Within LDA, the (110) surface of NaLiSiH6 (space group F-43m) (5.0 Å film) is found to have a conduction band minimum below the vacuum level of 2.86 eV. Within PBE+D3(BJ), a sheet of YCl3 (space group C2/m) (1 layer) is found to have a conduction band minimum below the vacuum level of 3.34 eV. The (11$\bar{2}$0) surface of Zn$_{2}$SSe (space group P3m1) (5.8 Å film) was studied in HSE06@PBE, where its conduction band minimum below the vacuum level equals 3.17 eV. Within GGA-PBE, the (100) surface of GeSiO$_{4}$ (space group P$\bar{4}$2$_{1}$m) (8.6 Å film) is found to have a conduction band minimum below the vacuum level of 5.38 eV. The (100) surface of Pb2SnSe3 (space group I4/mmm) (8.6 Å film) was studied in optB86b-vdW, where its conduction band minimum below the vacuum level equals 3.90 eV. Within LDA, the (010) surface of ZnMgO$_{2}$ (space group Pmc2$_{1}$) (5.6 Å film) is found to have a conduction band minimum below the vacuum level of 3.41 eV. The (100) surface of Ta$_{2}$O$_{5}$ (space group Cmmm) (3.9 Å film) was studied in GGA-PBEsol, where its conduction band minimum below the vacuum level equals 3.92 eV. As measured, Ta2O5 (phase not stated) has an electron affinity of 3.3 eV. Within optB88-vdW, a sheet of WMoSe4 (space group Cm) (2 layers) (remark: doubtful) is found to have a conduction band minimum below the vacuum level of 4.14 eV. The (100) surface of AlGa$_{4}$P$_{5}$ (space group Imm2) (7.8 Å film) was studied in revPBE (remark: doubtful: the k-points may have missed a band edge, or a crossing of bands), where its conduction band minimum below the vacuum level equals 3.99 eV. The (11-20) surface of SnSiGe2 (space group R3m) (6.3 Å film, hydrogen-capped) was studied in GGA-PBE, where its conduction band minimum below the vacuum level equals 3.54 eV. Within WC, the (10-10) surface of 4H-SiC (space group P63mc) (5.4 Å film, hydrogen-capped) is found to have a conduction band minimum below the vacuum level of 1.98 eV. Within LDA, a sheet of HfPt2Se6 (space group C2/m) (2 layers) is found to have a conduction band minimum below the vacuum level of 4.96 eV. The (11$\bar{2}$0) surface of SnPbO$_{2}$ (space group R3m) (3.8 Å film) was studied in GGA-PBEsol, where its conduction band minimum below the vacuum level equals 2.52 eV. The (100) surface of BAlN$_{2}$ (space group Pmn2$_{1}$) (12.7 Å film) was studied in r²SCAN+rVV10, where its conduction band minimum below the vacuum level equals 2.01 eV. Within BLYP, the (0001) surface of A-type Y2O3 (space group P-3m1) (11.6 Å film) is found to have a conduction band minimum below the vacuum level of 1.91 eV. In experiments on Y2O3 (Ia-3), the electron affinity is 1.84 eV. Within LAK, a 2D sheet of InAlTeSe (remark: doubtful) is found to have a conduction band minimum below the vacuum level of 3.49 eV. Within GGA-PBE, the (11-20) facet of trigonal Cd3SSeTe (space group P3m1, No. 156) (6.5 Å film) is found to have a conduction band minimum below the vacuum level of 3.94 eV. The (100) surface of AlH$_{3}$ (space group Pnnm) (8.1 Å film) was studied in LDA, where its conduction band minimum below the vacuum level equals 3.20 eV. The neutral Va$_{\mathrm{Se}}$ defect (site 1 of 4) in a sheet of SnGeBi$_{4}$Se$_{4}$Te$_{4}$ (28-atom cell) was studied in LDA (remark: doubtful), where its conduction band minimum below the vacuum level equals 4.92 eV. Within PBEsol+D3(BJ), the (110) surface of Li2ClF (space group P4/mmm) (11.9 Å film) (remark: doubtful: the cells may differ in a second way, such as a distortion that only some of them made, so their differences needn't come from the stated change) is found to have a conduction band minimum below the vacuum level of 0.46 eV. The (11$\bar{2}$0) surface of B$_{2}$AsSb (space group R3m) (7.1 Å film) was studied in rSCAN, where its conduction band minimum below the vacuum level equals 4.67 eV. The (11$\bar{2}$0) surface of ZnMgPI (space group P3m1) (4.3 Å film) was studied in HSE06, where its conduction band minimum below the vacuum level equals 2.96 eV. The (110) surface of rock-salt SnSe (space group Fm$\bar{3}$m) (8.4 Å film) was studied in HSE06, where its conduction band minimum below the vacuum level equals 3.68 eV. Experimentally, SnSe (orthorhombic (GeS-type, Pnma)) has an electron affinity of 4.03 eV ((100) face, photoemission plus optical absorption). Within PBEsol+D3, the (001) surface of La$_{3}$SiI$_{5}$ (space group P$\bar{1}$) (9.1 Å film) is found to have a conduction band minimum below the vacuum level of 3.49 eV. The (110) surface of rutile HfO$_{2}$ (13.8 Å film) was studied in revPBE, where its conduction band minimum below the vacuum level equals 3.37 eV. In experiments on HfO2 (phase not stated), the electron affinity is 2.5 eV. Within GGA-PBEsol, the (010) surface of Al2GeSiO7 (space group Cm) (3.9 Å film) is found to have a conduction band minimum below the vacuum level of 4.53 eV. A 2D sheet of Ge$_{4}$S$_{2}$SeTe (space group Pm) (2 layers) was studied in HSE06@PBE (remark: doubtful), where its conduction band minimum below the vacuum level equals 3.54 eV. Within LDA, a sheet of Sb2SeTe2 (space group Pm) (2 layers) (remark: doubtful) is found to have a conduction band minimum below the vacuum level of 4.65 eV. Within HSE06@PBE, the (11-20) surface of MgZn3S2Se2 (space group P3m1) (9.8 Å film) is found to have a conduction band minimum below the vacuum level of 3.22 eV. Within GGA-PBE, the Cr$_{\mathrm{W}}$ defect in a sheet of WSSe (25% Cr) (remark: doubtful) is found to have a conduction band minimum below the vacuum level of 3.74 eV. Within GGA-PBE, the (110) surface of ScYN2 (space group P4/mmm) (7.0 Å film) is found to have a conduction band minimum below the vacuum level of 2.98 eV. Within GGA-PBE, the neutral Va$_{\mathrm{Se}}$ defect (next to 2 Bi and 1 Sc) in a sheet of BiScSSeTe (20-atom cell) (remark: doubtful) is found to have a conduction band minimum below the vacuum level of 4.82 eV.